Simulation summary

r2SCAN meta-GGA predicts that Nb4O5 (P4_2/nmc) has a volume of 11.9 Å³ per atom. As measured, it has a volume of 11.83 Å³/atom (diffraction).
HSE06 hybrid DFT gives K3AsS3 (P213) a computed band gap of 3.57 eV.
r2SCAN+U predicts that Bi7Cu16SeO32 (C2) has a volume of 11.5 Å³ per atom.
the study of adsorption in HSE06 (starting from r2SCAN's structures) gives a (100)-oriented surface of NaGdO2 (I4_1/amd) an adsorption energy of CO by HSE06 of -0.61 eV.